Simulation summary

We ran DFT (PBEsol) on a (11-20)-oriented wurtzite SiGe surface [P6<sub>3</sub>mc] (H-passivated thin film, t = 7.8 Å) and found that its ionization potential (IP) is 4.76 eV.
We ran DFT (PBE) on the (11-20) surface of InGaZnO4 [R3m] (5.0 Å film) and found that its surface energy σ is 1.05 J m⁻².
We ran DFT (PBE) on a two-dimensional (2D) nanosheet of WS<sub>2</sub> [P6<sub>3</sub>/mmc] (5 ML) and found that its electron affinity is 3.90 eV. Experiment gives WS2 (R3m) an electron affinity of 3.62 eV (film, 1 layer, inverse photoemission with UPS).
When TaWMo<sub>2</sub>Si<sub>8</sub> [Cmm2] is calculated with DFT (PBEsol), the bulk modulus K is 215 GPa.
When a two-dimensional (2D) nanosheet of PbO is calculated with hybrid DFT (HSE06), the ionization potential (IP) is 5.25 eV.
We ran PBE+D3(BJ) on a sheet of In2TeSe [Cm] (1 layer) and found that its energy of cleavage is 0.30 J m⁻².
We ran DFT (LDA) on Mg2ZnO3 [P21/m] and found that its mean atomic volume is 9.1 Å³ per atom.
We ran PET-OMAD-S (machine-learned potential) on SnGeSi<sub>4</sub> [P-1] and found that its mean atomic volume is 22.5 Å³ per atom.
When a (11-20)-oriented CuPt-ordered InGaAs<sub>2</sub> surface [R3m] (4.2-Å-thick slab) is calculated with DFT (PBEsol), the surface energy σ is 0.47 J m⁻².
When a (100)-oriented HfTiO<sub>4</sub> surface [C2/m] (10.1-Å-thick slab) is calculated with MACE-MPA-0 (machine-learned potential), the surface energy σ is 0.89 J m⁻².
We ran hybrid DFT (HSE06) on a (100)-oriented Pb<sub>2</sub>SnSe<sub>3</sub> surface [I4/mmm] (8.6-Å-thick slab) and found that its electron affinity is 3.54 eV.
When the (0001) surface of alpha-quartz GeO2 [P3221] (5.8 Å film) is calculated with HSE06@PBE, the computed minimum direct band gap is 3.593 eV. In the lab, bulk GeO2 (hexagonal, quartz type, P3121) shows a band gap of 6.6 eV.
We ran WC on t-HfO<sub>2</sub> (remark: doubtful: it includes the strain energy of another functional's geometry) and found that its enthalpy of formation is -3.65 eV atom⁻¹. As measured, HfO2 (phase not stated) has a formation enthalpy of -1140 kJ/mol, or -3.94 eV/atom (298 K).
When Si2GeSn [P3m1] is calculated with DFT (r2SCAN) (remark: doubtful: it includes the strain energy of another functional's geometry), the enthalpy of formation is 0.16 eV atom⁻¹.
We ran DFT (PBE) on D022 VAl<sub>3</sub> [I4/mmm] and found that its a is 3.768 Å, its c is 8.312 Å, its mass density is 3.712 g/cc, its ⟨d<sub>NN</sub>⟩ is 2.664 Å and its minimum nearest-neighbour distance is 2.664 Å. Experimentally, VAl3 (I4/mmm) has a = 3.78, c = 8.321 Å (diffraction).
We ran DFT (r2SCAN) on CoPtNi [P3m1] and found that its average DOS within approximately ±0.4 eV of the Fermi level is 0.977 states/eV per atom, its spin polarisation near the Fermi level is -68.48 % and its largest local magnetic moment (spin contribution) is 1.996 μB.
When Ti3CrN4 [P4/mmm] is calculated with hybrid DFT (HSE06), the largest local magnetic moment (spin contribution) is 2.846 μB.
When the (11-20) surface of ScAlN2 [R3m] (8.2 Å film) is calculated with BLYP, the electron affinity is 2.13 eV.
When NiAs-type CrTe [P63/mmc] is calculated with DFT (PBEsol), the average DOS within approximately ±0.2 eV of the Fermi level is 0.682 states/eV per atom, the mean magnitude of the group velocity on the Fermi surface is 3.693 10⁵ m/s, the spin polarisation near the Fermi level is 38.67 % and the largest local magnetic moment (spin contribution) is 3.376 μB. In experiments on it, the ordered moment is 2.45 μB (NiAs type, for Cr).
When a sheet of SnSSe [P3m1] (1 layer) is calculated with PBE+D3(BJ) (remark: doubtful), the electron affinity is 5.05 eV.
When a (010)-oriented HfZrSi<sub>2</sub> surface [Pmc2<sub>1</sub>] (15.7-Å-thick slab) is calculated with DFT (PBEsol), the electron work function is 3.94 eV.
We ran DFT (PBEsol) on a (10-10)-oriented TiSiC<sub>2</sub> surface [P6<sub>3</sub>mc] (14.0-Å-thick slab) and found that its ionization potential (IP) is 4.90 eV.
We ran DFT (PBEsol) on the (11-20) surface of Ga2AsSb [R3m] (8.3 Å film) and found that its surface energy σ is 0.55 J m⁻².
We ran vdW-DF2 on Cl<sub>Se</sub> (next to 3 Nb) in NbWSe<sub>4</sub> [P-6m2] (site fraction 1/16) (remark: doubtful: it includes the strain energy of another functional's geometry) and found that its substitution energy E<sub>sub</sub> is -1.50 eV.
When As<sub>Te</sub> in 1T-PtTe<sub>2</sub> (site fraction 1/18) is calculated with PBE+D3(BJ), the average DOS within approximately ±0.4 eV of the Fermi level is 0.356 states/eV per atom.
We ran DFT (r2SCAN) on neutral Ar<sub>i</sub> in Cd<sub>2</sub>SnS<sub>3</sub> [P-3m1] (simulation box of 24 atoms) and found that its maximum displacement of a host atom from its unrelaxed position is 2.203 Å.
We ran MS2 on galaxite (MnAl<sub>2</sub>O<sub>4</sub>) and found that its largest local magnetic moment (spin contribution) is 4.411 μB. In experiments on it, the ordered moment is 3.3 μB (spinel, for Mn, neutron diffraction).
We ran WC on TaCd<sub>3</sub> [P4/mmm] (biaxially strained by +0.5% in the (001) plane) and found that its average DOS within approximately ±0.4 eV of the Fermi level is 0.387 states/eV per atom.
We ran DFT (PBEsol) on a neutral Ge vacancy in CaGaGe [P63/mmc] (36-atom cell) and found that its avg. 1NN radial relaxation around the defect (+ outward, − inward) is -0.317 Å and its maximum displacement of a host atom from its unrelaxed position is 0.401 Å.
When ZrGeO<sub>4</sub> [Pmn2<sub>1</sub>] is calculated with MACE-MPA-0 (machine-learned potential), the enthalpy of formation is -2.53 eV atom⁻¹.
We ran DFT (PBEsol) on Ni2TiO4 [Fd-3m] and found that its net magnetic moment μ is 0.57 μ_B/atom.
We ran DFT (PBEsol) on HfTiSi<sub>2</sub> [Pmc2<sub>1</sub>] and found that its average DOS within approximately ±0.2 eV of the Fermi level is 0.285 states/eV per atom.